DFT results

compound, symmetry, system, functional, remark, result, observed
Al3CoNi2, #123, -, DFT (LDA), doubtful: it includes the strain energy of another functional's geometry, E_f -0.69 eV/atom, -
MnPbO3, R-3, -, DD-RSH-CAM, -, theoretical minimum direct band gap 3.699 eV; maximum site-projected spin moment 2.954 μB, -
As2Li3Lu, #164, -, PET-MAD-S 1.6 (machine-learned potential), -, bulk modulus B0 58 GPa, -
Nb2Se3, #11, -, PET-OMAD-S (machine-learned potential), -, mean atomic volume 19.6 Å3/atom, volume = 20.02 Å³/atom (diffraction)
Au3NbSe3Te, #160, -, WC, doubtful: it includes the strain energy of another functional's geometry, E_f -0.27 eV/atom, -
AsGa7P6, #160, -, optB86b-vdW, -, theoretical minimum direct band gap 1.317 eV, -
La2GaCoO6, R-3, -, PET-OMat-S (machine-learned potential), -, lowest zone-centre optic mode frequency (negative when imaginary) 70.30 cm⁻¹, -
Ga2LaNi4Y, #187, -, r2SCAN+rVV10, -, density of electronic states g(E) within roughly 0.2 eV on either side of the Fermi level 0.590 states/eV per atom, -
Pb3S2Se, #139, under 4 GPa pressure, DFT (PBEsol), without LO-TO splitting, top zone-centre optical mode 204 cm⁻¹, -
AgSr2, #139, using the Ba2Ag cell parameters, DFT (PBEsol), doubtful, density of electronic states g(E) within roughly 0.2 eV on either side of the Fermi level 1.010 states/eV per atom, -
L12 MnPt3, Pm-3m, -1.6% biaxial strain in the (110) plane, PBEsol+SOC, -, magnetic moment 1.03 μB/atom, "unstrained MnPt3 (Cu3Au type, Pm-3m): saturation moment per atom = 1.03 μB (77 K)"
Hf2N6Ti3Zr, #12, under 9 GPa pressure, HSEsol+SOC, -, theoretical band-gap energy 0.00 eV, -
ZrSnS2Te2, P3m1, -1.5% uniaxial strain along [11-20], HISS, -, density of electronic states g(E) within roughly 0.2 eV on either side of the Fermi level 0.157 states/eV per atom, -
AuRuSnZn, #216, -, DFT (r2SCAN), -, E_f 0.12 eV/atom, -
KAlO2, P-3m1, -, MS2, -, E_f -2.48 eV/atom, "KAlO2 (Pbca): formation enthalpy = -1141 kJ/mol, or -2.956 eV/atom (298 K)"
nickel diphosphide (NiP2), #58, -, DFT (PBEsol), -, intrinsic resistivity at 300 K 19.0 μΩ-cm, -
MgS4Se4Zn7, #156, -, PET-OMat-S (machine-learned potential), -, "elastic stiffness c44 23.85 GPa; Poisson's ratio (Voigt–Reuss–Hill average) 0.296; speed of sound (longitudinal, polycrystalline) 4.751 km/s; S-wave velocity of the polycrystalline material 2.556 km/s; elastic-constant Debye temperature TD 302.0 K", -
AuBr2K, #194, -, DFT (r2SCAN), without LO-TO splitting, top zone-centre optical mode 251 cm⁻¹, -
AgBa2Si, #160, -, optB86b-vdW, -, E_f -0.31 eV/atom, -
Ba2InSi3, #8, using the Ba2InGa3 cell parameters, hybrid DFT (HSE06), -, theoretical band-gap energy 0.00 eV, -
CCr2N2Ti, #156, -, PBEsol+DMFT, -, largest screened d-shell local moment in the paramagnetic phase 0.359 μB; largest unscreened (instantaneous) d-shell local moment 1.896 μB; QP mass enhancement 1.300, -
CuF2O2Sr2, #139, -, DFT (PBEsol), -, density of electronic states g(E) within roughly 0.2 eV on either side of the Fermi level 0.103 states/eV per atom, -
Al4RhW3, #65, -, HISS, -, density of electronic states g(E) within roughly 0.2 eV on either side of the Fermi level 0.353 states/eV per atom, -
MnPtRhSn, #216, -, DFT (r2SCAN), -, density of electronic states g(E) within roughly 0.2 eV on either side of the Fermi level 0.692 states/eV per atom; average Fermi velocity 4.773 10⁵ m/s; near-EF spin polarization -38.02 %; maximum site-projected spin moment 4.183 μB, -